Calculated properties

Within r²SCAN, Rh2 Y3 (space group R-3) is found to have a bulk modulus B of 80 GPa. Ca1 Ge1 Pt3 (space group P4mm) was studied in r²SCAN, where its bulk modulus B equals 138 GPa. Ba1 Co1 O5 Sr2 (space group I4/mcm) was studied in r2SCAN+U, where its bulk modulus B equals 87 GPa. Within r2SCAN+rVV10, O1 Sr3 Te2 (space group C2/c) is found to have a bulk modulus B of 39 GPa. B2 barium selenide was studied in r2SCAN+rVV10, where its bulk modulus B equals 45 GPa. Experiment gives BaSe (Fm-3m) a bulk modulus of 41.5 GPa. Within r²SCAN, Dy1 Pd1 Sb1 (space group P6₃mc) is found to have a bulk modulus B of 94 GPa. Within r²SCAN, Au3 Cu2 Ta1 (space group P4/mmm) is found to have a bulk modulus B of 173 GPa. Within r²SCAN, clinopyroxene ZnSiO3 (space group C2/c) is found to have a bulk modulus B of 87 GPa. In experiments on it, the bulk modulus is 73.9 GPa (single crystal, single-crystal X-ray P-V data to 1.92 GPa).